First-principles data

Within PET-MAD-S 1.6 (machine-learned potential), tetragonal Pb2SnZnSe4 (P4/mmm, No. 123) (remark: without LO-TO splitting) is found to have an ω_max(Γ) of 188 cm-1. ZnTe (+2.25% shear strain between [110] and [001]) was studied in PBEsol, where its conduction-band effective mass equals 0.08 m_e. As measured, unstrained ZnTe (F-43m) has an electron mass of 0.13 m_e. rhombohedral ordered Hf0.75Ti0.25Se2 (R-3m, No. 166) (at 6 GPa) was studied in r²SCAN+D3(BJ), where its length of lattice vector a equals 7.210 angstrom, its unit-cell parameter c equals 17.64 angstrom, its mass density equals 7.622 g/cm^3, its mean nearest-neighbour (NN) spacing equals 2.576 angstrom, its shortest Hf–X distance (X in the first shell) equals 2.614 angstrom and its largest Hf–ligand distance in the first coordination shell equals 2.617 angstrom. Within HSE12, ZnRh7 (Fm-3m) is found to have a polycrystalline shear modulus in the Voigt-Reuss-Hill approximation of 141.7 GPa, an E_VRH of 362.0 GPa, an elastic modulus C11 of 411.6 GPa, an elastic modulus C12 of 201.0 GPa, an elastic modulus C44 of 172.8 GPa and a ν_H of 0.278.